{"formula": "Mn5Co3", "sg": "Cmmm", "case": "(221) surface", "xc": "r2SCAN", "surface energy [J/m2]": 2.29}
{"formula": "Y2O2(O2)", "sg": "C2/m", "xc": "r2SCAN", "density [g/cm³]": 5.19, "energy above competing phases [meV/atom]": 3, "cohesive energy [eV/atom]": 6.48}
{"formula": "Cu3SbS4", "sg": "P-43m", "xc": "r2SCAN", "magnetic moment [μB/atom]": 0.00}
{"formula": "Ba2La2Se5", "sg": "Cmce", "xc": "r2SCAN", "bulk modulus [GPa]": 50}
{"formula": "Ti3SnO8", "sg": "P2", "xc": "r2SCAN", "electronic permittivity": 5.88, "lowest optical vibration at Γ [cm⁻¹]": 136, "highest vibration at Γ, with the longitudinal shift [cm⁻¹]": 827}
{"formula": "NaCrSi2O6", "sg": "C2/c", "xc": "HSE06", "computed band gap [eV]": 4.82}
{"formula": "Mn7ZnN2", "sg": "P4/mmm", "xc": "r2SCAN+rVV10", "volume [Å³/atom]": 12.0}
{"formula": "Cu2TiSe3", "sg": "C2/m", "xc": "DD-r2SCANH with spin-orbit coupling", "computed band gap [eV]": 0.62}
{"formula": "marcasite-type ruthenium diarsenide", "sg": "Pnnm", "xc": "HSE06", "computed band gap [eV]": 0.95, "experimental value": "band gap 0.69 eV (powder, temperature-dependent resistivity)"}
{"formula": "Sr4SnN4", "sg": "P-1", "xc": "HSE06", "computed least direct gap [eV]": 1.79, "computed band gap with spin-orbit coupling [eV]": 1.68, "density [g/cm³]": 5.04}
{"formula": "Cd3V2O8 (cadmium orthovanadate)", "sg": "Pmc21", "case": "(101) face", "xc": "r2SCAN", "remark": "may be polar", "surface energy [J/m2]": 0.82}
{"formula": "CaMg7Cd8Te4Se12", "sg": "P1", "xc": "HSEsol", "formation energy [eV/atom]": -1.01}
{"formula": "LuSc2N3", "sg": "Immm", "xc": "HSE06", "formation energy [eV/atom]": -1.97}
{"formula": "HfNbB4", "sg": "Immm", "xc": "r2SCAN+rVV10", "formation energy [eV/atom]": -0.94}
{"formula": "(112) HfZrIr surface", "sg": "Pnma", "xc": "r2SCAN", "work function [eV]": 3.95}
{"formula": "TlLaZrO4", "sg": "P4/nmm", "xc": "r2SCAN+rVV10", "volume [Å³/atom]": 16.0}
{"formula": "MnCuAl2", "sg": "I4/mmm", "case": "(100) surface", "xc": "r2SCAN", "surface energy [J/m2]": 1.43}
{"formula": "PbAs2O6", "sg": "P-31m", "xc": "HSE06", "computed band gap [eV]": 3.83}
{"formula": "Pr2CuS", "sg": "Cmcm", "xc": "r2SCAN", "remark": "another defect is cheaper", "energy of the cheapest swap of two unlike atoms [eV]": 2.91}
{"formula": "SrCu23O24", "sg": "P-1", "xc": "r2SCAN+U", "volume [Å³/atom]": 10.8}
{"formula": "CrIn31P32", "sg": "Cmm2", "xc": "r2SCAN+rVV10", "shear modulus [GPa]": 27, "Young's modulus [GPa]": 71}
{"formula": "SnIr2O6", "sg": "C2/m", "xc": "r2SCAN+rVV10", "formation energy [eV/atom]": -1.15}
{"formula": "Sr15Cu8MgIr8O48", "sg": "P1", "xc": "r2SCAN+U", "shear modulus [GPa]": 53, "Young's modulus [GPa]": 139}
{"formula": "YSi2", "sg": "Cmcm", "xc": "r2SCAN", "bulk modulus [GPa]": 87}
{"formula": "BaRh3Ge2", "sg": "Imma", "xc": "r2SCAN", "surface energy of the lowest termination of the easiest face [J/m²]": 1.00}
{"formula": "OsSn", "sg": "P213", "xc": "r2SCAN", "density [g/cm³]": 14.74, "energy above competing phases [meV/atom]": 457, "cohesive energy [eV/atom]": 5.23}
{"formula": "TaN (tantalum nitride)", "sg": "Fm-3m", "case": "no spin", "xc": "r2SCAN", "formation energy [eV/atom]": -0.99, "experimental value": "TaN (phase not stated): formation enthalpy -58.2 kcal/mol, or -1.26 eV/atom (298 K)"}
{"formula": "(110) half-Heusler ScRhTe surface", "xc": "r2SCAN+rVV10", "semilocal electron affinity [eV]": 2.80, "semilocal ionisation energy [eV]": 3.66}
{"formula": "VFe14Ge", "sg": "Cmmm", "xc": "r2SCAN", "largest atomic moment [μB]": 2.82, "magnetisation [T]": 2.07, "size of the spin polarisation at Fermi level [%]": 37}
{"formula": "GaSnO2", "sg": "R-3m", "xc": "linear response in r2SCAN", "electron-phonon coupling λ in r2SCAN": 0.36}
{"formula": "HfZr4N4", "sg": "C2/m", "xc": "r2SCAN", "volume [Å³/atom]": 13.3}
{"formula": "Mn2Fe3W(PO4)6", "sg": "R3", "xc": "r2SCAN+U", "volume [Å³/atom]": 12.5}